DFT results

Formula  Symmetry  System  observed  Functional  Remark  Calculated smallest direct gap [eV]
GeBi$_{3}$SbTe$_{7}$  P3m1  -  -  HSE06@PBE  doubtful: the step to a band edge, which was taken from another method's bands, may not hold here  0.525
SiS$_{2}$  P6$_{2}$22  -  -  DFT (PBEsol)  -  2.017
monoclinic InGaO$_{3}$  -  [010] axis strained by -1.5%, remaining dimensions unchanged  unstrained InGaO3 (β-Ga2O3 type, C2/m): band gap = 3.3 eV (approximate)  HSE06@PBE  -  3.577
ZrTiCo$_{2}$As$_{2}$  P$\bar{4}$m2  -  -  PBE0  -  2.508
HfSiO$_{4}$  F$\bar{4}$3m  -1.5% (001) biaxial strain  -  HSE06@PBE  -  6.355
ordered Hf$_{0.5}$Zr$_{0.5}$Se$_{2}$  -  two-dimensional crystal, ε$_{xx}$ = +3%, other strain components zero, x ∥ shortest lattice vector  -  hybrid DFT (HSE06)  -  1.188
AlGa$_{2}$PAs$_{2}$  Imm2  -  -  HSE06@PBE  -  2.171
ordered Bi$_{2}$S$_{1.5}$Te$_{1.5}$  R3m  under biaxial strain of +1% in the (0001) plane, other dimensions fixed  unstrained Bi2S1.5Te1.5 (alloy, R-3m): band gap = 0.2 eV (ARPES at 10-80 K)  PBE0  -  1.162
α-HgI$_{2}$  P4$_{2}$/nmc  -  band gap = 2.13 eV (tetragonal, 300 K, direct)  HSE06@PBE  -  1.944
Na$_{2}$MoO$_{4}$  Fd$\bar{3}$m  -1% (001) biaxial strain  unstrained Na2MoO4 (Fd-3m): optical gap = 4.57 eV (absorption edge from [F(R)hv]^2 plot, UV-Vis diffuse reflectance)  HSE06@PBE  -  6.362
Li$_{2}$KInF$_{6}$  Fm$\bar{3}$m  -  -  DFT (r2SCAN)  -  5.425
monoclinic Cu$_{2}$GeS$_{3}$  Cc  +1% (001) biaxial strain  unstrained Cu2GeS3 (Cc): band gap = 1.65 eV (powder, 295 K, quantum-efficiency edge)  DFT (PBEsol)  doubtful: the gap is so narrow that the bands may be crossed or inverted  0.095
Cu$_{2}$InGaO$_{4}$  P$\bar{3}$m1  +2% (10$\bar{1}$0) biaxial strain  -  PBEsol+U+D3  -  1.115
Mg$_{2}$GeSiO$_{6}$  R3  -  -  HSE03  -  6.446
SnSi2O6  C222  at 3 GPa  -  HSE06@PBE  -  5.230
Mo4SSe7  Pm  +1.5% biaxial strain in the (001) plane  -  DFT-LDA  -  1.115
cubic CsPbCl$_{3}$  -  +0.8% (111) biaxial strain  -  DFT (PBE)  -  1.926
ceria (CeO2)  Fm-3m  +1.5% biaxial strain in the (111) plane  unstrained CeO2 (cubic fluorite, Fm-3m): smallest direct gap = 3.27 eV (powder, UV-vis absorption)  PBE+D3  -  2.077
HfZrO4  P-4m2  at 16 GPa  -  HSE06@PBE  -  6.340
ordered Mg$_{0.25}$Zn$_{0.75}$O  P3m1  -  Mg0.25Zn0.75O (alloy, wurtzite, P63mc): band gap = 3.8 eV (film, 300 K, optical absorption)  DFT (PBEsol)  -  1.069
HfZr$_{2}$S$_{6}$  -  two-dimensional crystal, ε$_{yy}$ = +3%, other strain components zero, y in-plane and ⊥ shortest lattice vector  -  WC  -  1.192
B8 BaO  -  +1% (0001) biaxial strain  unstrained BaO (NaCl type, Fm-3m): smallest direct gap = 3.98 eV (single crystal, 2 K, direct gap at X point)  PBE+SOC  -  2.478
AlB$_{7}$N$_{8}$  Cm  4 GPa  -  DFT-LDA  -  1.813
LuZrNO2  Pmma  -  -  HSE06@PBE  -  2.191